First-principles data

Calculations on MgRuO4 (#109) with r²SCAN yield a volume of 11 Å³ per atom.
Experimentally, Rb2HgSnTe4 (I-42m) has a volume of 35.31 Å³/atom (100 K, diffraction). With HSE06+D3, we obtain for Rb2HgSnTe4 (#121) a volume of 34 Å³ per atom.
With GGA-PBEsol, we obtain for Au7Hg (#225) a volume of 17 Å³ per atom.
Calculations on TmNiSn (Pnma) with r²SCAN+rVV10 yield a volume of 19 Å³ per atom.